First-principles data

At the SOGGA level, the (110) surface of Mg8Pt2Ni in C2/m (12.8 Å film) (remark: doubtful: it includes the strain energy of another functional's geometry) shows a surface energy σ of 1.2 J m-2.

According to MACE-MPA-0 (machine-learned potential), GeHfO4 in P-42_1m, no. 113 has a VRH shear modulus G of 99.79 GPa, a polycrystalline Young's modulus (Hill) of 254.2 GPa, an elastic stiffness constant C11 of 239.9 GPa, an elastic stiffness constant C12 of 153.2 GPa, an elastic stiffness constant C13 of 129.7 GPa and an elastic stiffness constant C33 of 408.1 GPa.

At the DFT (PBEsol) level, CuPd3Pt2 (110) in P4/mmm, no. 123 (film thickness 5.8 Å) shows an electron work function of 5.3 eV.

According to DFT (r2SCAN), CuAl2-type NiTa2 (100) (film thickness 6.2 Å) has an electron work function of 3.5 eV.

At the DFT (PBEsol) level, Ba6Ni2O7Si in P1, no. 1 (two widely spaced dopants) (remark: doubtful) shows a defect pairing energy (negative when pairing is favourable) of -3.699 eV.

At the HSE12 level, a two-dimensional structure of S6Se4Sn5 shows an electron affinity χ of 4.9 eV.

At the OFR2 level, Ga2GeS (110) in I-42d, no. 122 (film thickness 11.9 Å) shows an electron affinity χ of 3.9 eV.

According to r2SCAN+SOC, Al2NbPt3 (101) in P4/mmm, no. 123 (film thickness 13.7 Å) has an electron work function of 4.6 eV.

In the lab, PSi (Cmc21) shows a band gap of 1.71 eV. At the vdW-DF2 level, PSi in R-3m, no. 166 shows a calculated electronic band gap of 0.8 eV.

According to hybrid DFT (HSE06), Cd7MgTe8 in Cm, no. 8 has a calculated max. energy gap near EF of 1.639 eV and a calculated energy gap between occupied and unoccupied states of 1.639 eV.

At the MACE-MPA-0 (machine-learned potential) level, AlAu2Hf in P6_3/mmc, no. 194 shows a formation energy per atom of -0.5 eV atom⁻¹.

According to DFT (r2SCAN), the (001) surface of CrAl12 in Im-3 (7.5 Å film) has a magnetic moment per atom of 0.1 μB per atom.